Simulation summary

Cu2GaAlSe4 [I-4], temperature: 300 by HSE06 => lattice thermal conductivity in its best direction at 300 K by the Boltzmann equation in HSE06 6.45 W/(m K), mean lattice thermal conductivity with one isotope of each element at 300 K by the Boltzmann equation in HSE06 6.03 W/(m K), share of the heat-carrying phonons' scattering that is by four-phonon collisions at 300 K by the Boltzmann equation in HSE06 13.8 %, free path beyond which half of the heat is carried at 300 K by the Boltzmann equation in HSE06 192.1 nm, lattice thermal conductivity along a at 300 K by the Boltzmann equation in HSE06 5.76 W/(m K), lattice thermal conductivity along b at 300 K by the Boltzmann equation in HSE06 5.76 W/(m K)
Ag1 Al3 As2 Se2 [P-4m2, tetragonal] by HSE06 => lattice thermal conductivity in its best direction at 300 K by the Boltzmann equation in HSE06 4.14 W/(m K)
C3 Lu2 N6 [R-3c, rhombohedral] by HSE06 => lattice thermal conductivity in its best direction at 300 K by the Boltzmann equation in HSE06 5.53 W/(m K)
ilmenite-type KSbO3 by HSE06 => lattice thermal conductivity in its best direction at 300 K by the Boltzmann equation in HSE06 8.35 W/(m K)
magnesite (MgCO3) [R-3c, rhombohedral] by HSE06 => lattice thermal conductivity in its best direction at 300 K by the Boltzmann equation in HSE06 15.32 W/(m K), rise in the lattice thermal conductivity in HSE06 at 300 K with one isotope of each element 2.51 %
rutile GeO2 [P42/mnm, tetragonal], temperature: 300 by HSE06 => lattice thermal conductivity in its best direction at 300 K by the Boltzmann equation in HSE06 62.84 W/(m K), mean lattice thermal conductivity with one isotope of each element at 300 K by the Boltzmann equation in HSE06 48.95 W/(m K), share of the heat-carrying phonons' scattering that is by four-phonon collisions at 300 K by the Boltzmann equation in HSE06 2.0 %, free path beyond which half of the heat is carried at 300 K by the Boltzmann equation in HSE06 64.1 nm, lattice thermal conductivity along a at 300 K by the Boltzmann equation in HSE06 38.30 W/(m K), lattice thermal conductivity along b at 300 K by the Boltzmann equation in HSE06 38.30 W/(m K) [experimental value: GeO2 (P42/mnm): thermal conductivity = 52.9 W/(m K) (film, 1100 nm, along c, 300 K, time-domain thermoreflectance)]
ordered ZnSe0.75S0.25 [P-43m, cubic], temperature: 300 by HSE06 => lattice thermal conductivity in its best direction at 300 K by the Boltzmann equation in HSE06 15.90 W/(m K), mean lattice thermal conductivity with one isotope of each element at 300 K by the Boltzmann equation in HSE06 16.58 W/(m K), share of the heat-carrying phonons' scattering that is by four-phonon collisions at 300 K by the Boltzmann equation in HSE06 13.0 %, free path beyond which half of the heat is carried at 300 K by the Boltzmann equation in HSE06 194.3 nm, lattice thermal conductivity along a at 300 K by the Boltzmann equation in HSE06 15.90 W/(m K), lattice thermal conductivity along b at 300 K by the Boltzmann equation in HSE06 15.90 W/(m K)
β-Mg3As2 [P-3m1], temperature: 300 by HSE06 => lattice thermal conductivity in its best direction at 300 K by the Boltzmann equation in HSE06 2.10 W/(m K), mean lattice thermal conductivity with one isotope of each element at 300 K by the Boltzmann equation in HSE06 1.94 W/(m K), share of the heat-carrying phonons' scattering that is by four-phonon collisions at 300 K by the Boltzmann equation in HSE06 14.3 %, free path beyond which half of the heat is carried at 300 K by the Boltzmann equation in HSE06 8.1 nm, lattice thermal conductivity along a at 300 K by the Boltzmann equation in HSE06 1.83 W/(m K), lattice thermal conductivity along b at 300 K by the Boltzmann equation in HSE06 1.83 W/(m K)
Cd2 O1 Te1 [I-42d, tetragonal], temperature: 300 by HSE06+D3 => lattice thermal conductivity in its best direction at 300 K by the Boltzmann equation in HSE06 2.21 W/(m K), mean lattice thermal conductivity with one isotope of each element at 300 K by the Boltzmann equation in HSE06 2.17 W/(m K), share of the heat-carrying phonons' scattering that is by four-phonon collisions at 300 K by the Boltzmann equation in HSE06 17.6 %, free path beyond which half of the heat is carried at 300 K by the Boltzmann equation in HSE06 23.2 nm, lattice thermal conductivity along a at 300 K by the Boltzmann equation in HSE06 2.21 W/(m K), lattice thermal conductivity along b at 300 K by the Boltzmann equation in HSE06 2.21 W/(m K)
Ba1 N4 Sr2 U1 [Fmm2, orthorhombic], temperature: 300 by HSE06 => lattice thermal conductivity in its best direction at 300 K by the Boltzmann equation in HSE06 5.72 W/(m K), mean lattice thermal conductivity with one isotope of each element at 300 K by the Boltzmann equation in HSE06 4.05 W/(m K), share of the heat-carrying phonons' scattering that is by four-phonon collisions at 300 K by the Boltzmann equation in HSE06 10.0 %, free path beyond which half of the heat is carried at 300 K by the Boltzmann equation in HSE06 26.2 nm, lattice thermal conductivity along a at 300 K by the Boltzmann equation in HSE06 3.34 W/(m K), lattice thermal conductivity along b at 300 K by the Boltzmann equation in HSE06 5.72 W/(m K)
Cu2 Ge1 Hg1 S1 Te3 [Cm, monoclinic], temperature: 300 by HSE06 (remark: k-mesh untested) => lattice thermal conductivity in its best direction at 300 K by the Boltzmann equation in HSE06 1.58 W/(m K), mean lattice thermal conductivity with one isotope of each element at 300 K by the Boltzmann equation in HSE06 1.50 W/(m K), lattice thermal conductivity along a at 300 K by the Boltzmann equation in HSE06 1.55 W/(m K), lattice thermal conductivity along b at 300 K by the Boltzmann equation in HSE06 1.55 W/(m K), lattice thermal conductivity along c at 300 K by the Boltzmann equation in HSE06 1.49 W/(m K)
Ga2 Ge1 Se1 [I-42d, tetragonal] by HSE06 => lattice thermal conductivity in its best direction at 300 K by the Boltzmann equation in HSE06 9.18 W/(m K)